Simulation summary

MgCdSi2P4 (I-4), -1.2% biaxial strain in the (001) plane by DFT-HSE06 → volume 20.8 Å³/atom
NbWAlCu (#25) by BEEF-vdW → volume 15.6 Å³/atom
Ti2VSi2 (P4/mbm), -1% uniaxial strain along [110] by DFT-r2SCAN → volume 14.4 Å³/atom
HfPtSSe3 (Pm) by optB88-vdW → volume 23.1 Å³/atom
Zr2WTa3 (R-3m) by PET-OMat-S (machine-learned potential) → volume 20.0 Å³/atom
Na₂Rh (#225), pressure: 4 GPa by CHGNet 0.3.0 (machine-learned potential) → volume 22.5 Å³/atom
CuPtAgAl (#216) by DFT-PBEsol → volume 14.4 Å³/atom
actinium oxide (#164), pressure: 12 GPa by PBEsol+SOC → volume 16.1 Å³/atom; vs measured: Ac2O3 (P-3m1) at ambient pressure: volume 18.16 Å³/atom (diffraction)